Computed values

Compound & Space group & System & Theory & Remark & Result & expt. \\
\hline
CsRbMnF4 & Pna2_1 & - & PBE+U & - & cell parameter a 7.843 Å; cell length b 11.74 Å; unit cell dimension c 6.347 Å & - \\
ordered W0.25Mo0.75N & C2/m & +0.75% (001) biaxial strain & GGA-PBE & - & cell parameter a 12.54 Å; cell length b 2.879 Å; unit cell dimension c 4.935 Å; D_calc 10.74 g cm⁻³; mean nearest-neighbor separation 2.178 Å; shortest Mo–neighbor distance in the first coordination shell 2.179 Å & - \\
ThCr2Si2-type LaCo2P2 & I4/mmm & spins ferromagnetic & GGA-PBEsol & doubtful & cell parameter a 3.735 Å; unit cell dimension c 11.09 Å & LaCo2P2 (I4/mmm): a = 3.815, c = 11.04 Å \\
tetragonal SiS2 & I-42d & - & GGA-PBEsol & - & cell parameter a 5.491 Å; unit cell dimension c 8.618 Å; D_calc 2.357 g cm⁻³; mean nearest-neighbor separation 2.140 Å & a = 5.42, c = 8.718 Å (X-ray diffraction); SiS2 (orthorhombic, Ibam): density 2.02 g/cm³ \\
GeS2 & P42/nmc & -3% biaxial strain in the (001) plane & PBE+D3(BJ) & - & cell parameter a 3.379 Å; unit cell dimension c 11.10 Å; D_calc 3.583 g cm⁻³; mean nearest-neighbor separation 2.226 Å; shortest S–neighbor distance in the first coordination shell 2.226 Å; longest S bond length in the first coordination shell 2.226 Å & unstrained GeS2 (P42/nmc): a = 3.469, c = 10.975 Å (powder, Rietveld refinement); unstrained GeS2 (phase not stated): density 3.09 g/cm³ \\
Fe4Co3Pd & Im-3m & - & LDA & - & cell parameter a 5.645 Å; D_calc 9.355 g cm⁻³; mean nearest-neighbor separation 2.444 Å; shortest Fe–neighbor distance in the first coordination shell 2.444 Å; longest Fe bond length in the first coordination shell 2.444 Å & - \\
Ni2PbSb3O8 & Ama2 & - & PBE+U & - & cell parameter a 6.207 Å; cell length b 12.10 Å; unit cell dimension c 11.79 Å & - \\
ordered SnS1.5Se0.5 & P3m1 & at 1 gigapascals & PBE+D3(BJ) & - & cell parameter a 3.697 Å; unit cell dimension c 11.44 Å; D_calc 5.059 g cm⁻³; mean nearest-neighbor separation 2.606 Å & - \\